Calculated properties

Mg2C (Fm-3m) | BLYP | atomic volume: 13.7 A^3/atom
BeZn3O4 (I-42m), at 5 GPa | r²SCAN | atomic volume: 10.0 A^3/atom
Ru2NiAl3 (P-3m1) | SevenNet-0 (machine-learned potential) | atomic volume: 13.2 A^3/atom
Na3RbAg2Bi2 (Pm) | BLYP | atomic volume: 33.3 A^3/atom
orthorhombic BaAsF (Cmcm), -2% biaxial strain parallel to (001) | r²SCAN | atomic volume: 23.3 A^3/atom
rhombohedral CsK2RhCl6 (R-3), under 6 GPa | SevenNet-0 (machine-learned potential) | atomic volume: 25.0 A^3/atom
tetragonal NaLiRaSnSe4 (I-4), uniaxially strained by +2.4% along [001] | r²SCAN | atomic volume: 29.9 A^3/atom
HfPt2S6 (C2/m) | r2SCAN+D3(BJ) | atomic volume: 20.5 A^3/atom
cubic ordered Ge2.5Si0.5N4 (F-43m), +0.75% biaxial strain parallel to (111) | r²SCAN | atomic volume: 9.7 A^3/atom
monoclinic BiS2 (C2/c) | vdW-DF3-opt1 | atomic volume: 24.7 A^3/atom
Ag8CuNi (Cmmm), -1.5% biaxial strain in the (001) plane | EAM (force field) | atomic volume: 16.0 A^3/atom
Hf2SnTiO8 (Cmm2) | HSE06 | atomic volume: 11.9 A^3/atom
ZrPtSSe3 (Pm) | rVV10 | atomic volume: 23.1 A^3/atom
In3Al2P3As2 (Imm2) | GFN1-xTB (tight binding) | atomic volume: 24.6 A^3/atom
B1 CaO | revTPSS | atomic volume: 14.0 A^3/atom [observed: volume = 13.97 Å³/atom (293 K, diffraction)]
orthorhombic ordered Sc0.75Ga0.25N (Cmmm), -1.5% biaxial strain parallel to (010) | PET-OMAD-S (machine-learned potential) | atomic volume: 10.6 A^3/atom
cubic PdAl2F6 (Fm-3m) | PBEsol (remark: doubtful: two programs disagree under PBEsol) | atomic volume: 15.3 A^3/atom
cotunnite-type CaH2 | r²SCAN | atomic volume: 11.8 A^3/atom [observed: volume = 11.98 Å³/atom (diffraction)]
HgZn3Se2Te2 (Cm) | PET-OMAD-S (machine-learned potential) | atomic volume: 26.7 A^3/atom
CuGaC4P2N2 (Cmm2) | r²SCAN | atomic volume: 23.8 A^3/atom
tetragonal ordered Sc0.2Al0.8N (I-4m2) | rVV10 | atomic volume: 11.5 A^3/atom
PbBi2HfO6 (R3) | LDA | atomic volume: 15.3 A^3/atom
trigonal MgSnTeO6 (P312) | SCAN+rVV10 | atomic volume: 11.6 A^3/atom
hexagonal Sc3Ir2In3 (P-62m) | LDA | atomic volume: 18.8 A^3/atom